Simulation summary

When Hf substituting for Ti (next to 2 As, 3 Ga and 10 Ti) in Ti10Ga3As3 in P-62m (1 in 20) is calculated with r2SCAN meta-GGA, the a-axis lattice constant is 7.556 Å, the c lattice constant is 5.202 Å, the mean dopant-site bond length (CN = 15) is 3.066 Å and the change in average atomic volume is 0.824 %.

We ran r2SCAN+D3(BJ) on ordered In0.5Ga0.5Se in P-6m2 and found that its a-axis lattice constant is 3.883 Å and its c lattice constant is 33.02 Å.

We ran r2SCAN meta-GGA on Fe_Cu in lanthanum copper oxide (La2Cu2O5) in Pbam (on 1 of 8 sublattice sites) and found that its a-axis lattice constant is 5.478 Å, its b lattice parameter is 10.53 Å, its c lattice constant is 3.909 Å, its mean dopant-site bond length (CN = 4) is 1.921 Å and its change in average atomic volume is 1.312 %.

When lithium yttrium iodide (LiYI4) in P2/m is calculated with HSE06+D3, the a-axis lattice constant is 7.514 Å, the b lattice parameter is 4.325 Å, the c lattice constant is 7.424 Å, the density is 4.359 g/cc, the mean nearest-neighbour (NN) spacing is 2.999 Å and the angle between the a and c axes of the conventional cell is 107.7 degrees.

When rutile MnO2 is calculated with r2SCAN meta-GGA, the a-axis lattice constant is 4.384 Å and the c lattice constant is 2.861 Å. As measured, it has a = 4.404, c = 2.877 Å (diffraction).

When Sn substituting for Ta (site 3 of 3) in HfTa5C6 in C2/m (1 in 15) is calculated with r2SCAN meta-GGA, the a-axis lattice constant is 5.523 Å, the b lattice parameter is 9.557 Å, the c lattice constant is 5.505 Å, the mean dopant-site bond length (CN = 6) is 2.271 Å and the change in average atomic volume is 1.045 %.

We ran r2SCAN meta-GGA on Zr2Si in I4/mcm and found that its a-axis lattice constant is 6.629 Å and its c lattice constant is 5.298 Å. In the lab, Zr2Si (I4/mcm) shows a = 6.568 Å (CuAl2 type).

We ran r2SCAN meta-GGA on Bi_Pb (site 1 of 3) in lead cadmium tin selenide (Pb3CdSn2Se6) in P1 (on 1 of 6 sublattice sites) and found that its a-axis lattice constant is 4.258 Å, its b lattice parameter is 7.477 Å, its c lattice constant is 11.34 Å, its mean dopant-site bond length (CN = 6) is 3.021 Å and its change in average atomic volume is -0.418 %.

We ran HSE06 hybrid DFT on thallium aluminum iodide (TlAlI4) in P2_1/c and found that its a-axis lattice constant is 8.331 Å, its b lattice parameter is 8.306 Å and its c lattice constant is 16.47 Å.

We ran r2SCAN meta-GGA on Br substituting for O (site 2 of 3) in Sr2Sn3O8 in C2/m (1 in 16) and found that its a-axis lattice constant is 12.30 Å, its b lattice parameter is 6.662 Å, its c lattice constant is 5.430 Å, its mean dopant-site bond length (CN = 2) is 2.743 Å and its change in average atomic volume is 5.601 %.

We ran r2SCAN meta-GGA on barium titanium selenide (BaTiSe3) in P3m1 and found that its a-axis lattice constant is 4.579 Å and its c lattice constant is 7.504 Å.

When Si substituting for C (5-fold site) in CsNaC2 in Pbcm (1 in 16) is calculated with r2SCAN meta-GGA, the a-axis lattice constant is 8.528 Å, the b lattice parameter is 6.917 Å, the c lattice constant is 6.623 Å, the average nearest-neighbor distance at the doped site is 1.681 Å and the change in average atomic volume is 4.433 %.

We ran r2SCAN meta-GGA on Cd_Zn in Y-Zn-Al compound Y2ZnAl in Amm2 (on 1 of 6 sublattice sites) and found that its a-axis lattice constant is 4.434 Å, its b lattice parameter is 3.827 Å, its c lattice constant is 11.51 Å, its mean dopant-site bond length (CN = 2) is 2.814 Å and its change in average atomic volume is 1.159 %.

When Ru_As in InAsS4 in I-4 (on 1 of 5 sublattice sites) is calculated with r2SCAN meta-GGA, the a-axis lattice constant is 5.777 Å, the c lattice constant is 9.472 Å, the mean dopant-site bond length (CN = 4) is 2.176 Å and the change in average atomic volume is 0.037 %.

When sodium lithium manganese sulfide (NaLiMnS2) in P1 is calculated with r2SCAN meta-GGA, the a-axis lattice constant is 4.012 Å, the b lattice parameter is 4.012 Å and the c lattice constant is 6.743 Å.

When In4AlP2As3 in Cm is calculated with HSE06 hybrid DFT, the a-axis lattice constant is 21.79 Å, the b lattice parameter is 4.199 Å, the c lattice constant is 5.932 Å, the density is 4.913 g/cc, the mean nearest-neighbour (NN) spacing is 2.517 Å and the angle between the a and c axes of the conventional cell is 105.7 degrees.

We ran r2SCAN meta-GGA on Li3LaNb4O12 in Im-3 and found that its a-axis lattice constant is 7.677 Å.

When P_C (site 2 of 2) in Ti8C3N4 in C2/m (on 1 of 6 sublattice sites) is calculated with r2SCAN meta-GGA, the a-axis lattice constant is 8.640 Å, the b lattice parameter is 8.645 Å, the c lattice constant is 6.103 Å, the mean dopant-site bond length (CN = 6) is 2.290 Å and the change in average atomic volume is 3.874 %.

We ran r2SCAN meta-GGA on Yb substituting for Lu in zircon-type LuVO4 in I41/amd (1 in 6) and found that its a-axis lattice constant is 7.021 Å, its c lattice constant is 6.217 Å, its mean dopant-site bond length (CN = 8) is 2.333 Å and its change in average atomic volume is 0.169 %.

When Ag substituting for Pt in ThPt4Ge12 in Im-3 (1 in 8) is calculated with r2SCAN meta-GGA, the a-axis lattice constant is 8.649 Å, the mean dopant-site bond length (CN = 6) is 2.581 Å and the change in average atomic volume is 0.737 %.

When Fe_V in CV2 in P-3m1 (on 1 of 18 sublattice sites) is calculated with r2SCAN meta-GGA, the a-axis lattice constant is 2.873 Å, the c lattice constant is 4.465 Å, the mean dopant-site bond length (CN = 3) is 1.952 Å and the change in average atomic volume is -1.086 %.

When the Co-Cu compound CoCu in P3m1 is calculated with DFT (PBEsol), the a-axis lattice constant is 2.478 Å and the c lattice constant is 16.32 Å.

We ran r2SCAN meta-GGA on Se_I in AuSr4N2I in R-3m (on 1 of 4 sublattice sites) and found that its a-axis lattice constant is 3.959 Å, its c lattice constant is 44.67 Å, its mean dopant-site bond length (CN = 6) is 3.241 Å and its change in average atomic volume is -1.592 %.

When CoB2O4 in C2/c is calculated with HSE06 hybrid DFT (remark: not the ground state), the a-axis lattice constant is 9.366 Å, the b lattice parameter is 5.585 Å, the c lattice constant is 4.431 Å and the angle between the a and c axes of the conventional cell is 107.4 degrees. Measurements on it find a = 9.346, b = 5.62, c = 4.433 Å (on the paper's own axes).

When Ge_Sn in Sc-Sn compound Sc5Sn3 in P6_3/mcm (x_Ge = 16.7%) is calculated with r2SCAN meta-GGA, the a-axis lattice constant is 8.345 Å, the c lattice constant is 6.067 Å, the mean dopant-site bond length (CN = 11) is 3.079 Å and the change in average atomic volume is -2.303 %.

When Tc_Ru in Ru-Al compound RuAl2 in Fddd (on 1 of 8 sublattice sites) is calculated with r2SCAN meta-GGA, the a-axis lattice constant is 4.694 Å, the b lattice parameter is 7.989 Å, the c lattice constant is 8.835 Å, the mean dopant-site bond length (CN = 10) is 2.639 Å and the change in average atomic volume is 0.450 %.

We ran r2SCAN meta-GGA on Y4Ir2Pd in R-3m and found that its a-axis lattice constant is 4.833 Å and its c lattice constant is 23.67 Å.

When Al substituting for Cd in Rb2MgCdF6 in P4/mmm (1 in 4) is calculated with r2SCAN meta-GGA, the a-axis lattice constant is 5.928 Å, the c lattice constant is 4.266 Å, the mean dopant-site bond length (CN = 6) is 1.844 Å and the change in average atomic volume is -1.490 %.

We ran r2SCAN meta-GGA on a two-dimensional structure of ordered ScSbS0.5Te2.5 and found that its a-axis lattice constant is 4.090 Å, its b lattice parameter is 7.451 Å, its mean nearest-neighbour (NN) spacing is 2.766 Å, its vertical height h between the lowest and highest atoms is 7.060 Å and its average distance between Sb and its 6 nearest neighbours is 3.112 Å.

When Mg_Zn in Y-Sc-Ag-Zn compound YScAgZn in F-43m (on 1 of 8 sublattice sites) is calculated with r2SCAN meta-GGA, the a-axis lattice constant is 7.017 Å, the mean dopant-site bond length (CN = 8) is 3.132 Å and the change in average atomic volume is 1.204 %.

We ran r2SCAN meta-GGA on Li_Cu (next to 10 Cu and 2 In) in Cu-In compound Cu7In in Fm-3m (on 1 of 28 sublattice sites) and found that its a-axis lattice constant is 7.412 Å, its mean dopant-site bond length (CN = 12) is 2.638 Å and its change in average atomic volume is 0.271 %.

We ran DFT (PBEsol) on Ag_Pt in Fe-Co-Pt compound Fe6CoPt in I4/mmm (on 1 of 4 sublattice sites) and found that its a-axis lattice constant is 5.754 Å, its c lattice constant is 5.737 Å, its mean dopant-site bond length (CN = 8) is 2.495 Å and its change in average atomic volume is 0.048 %.